Q: What does SCAN give for InN (-1.2% biaxial strain in the (0001) plane)?
A: The volume per atom is 15.3 Å³ per atom.
Experimentally, unstrained InN (P63mc) has a volume of 15.39 Å³/atom (diffraction).

Task: estimate the DFT-PBEsol result for Ru3AuAlB7 (Pm) (+1% biaxial strain in the (001) plane).
Answer: volume per atom 10.1 Å³ per atom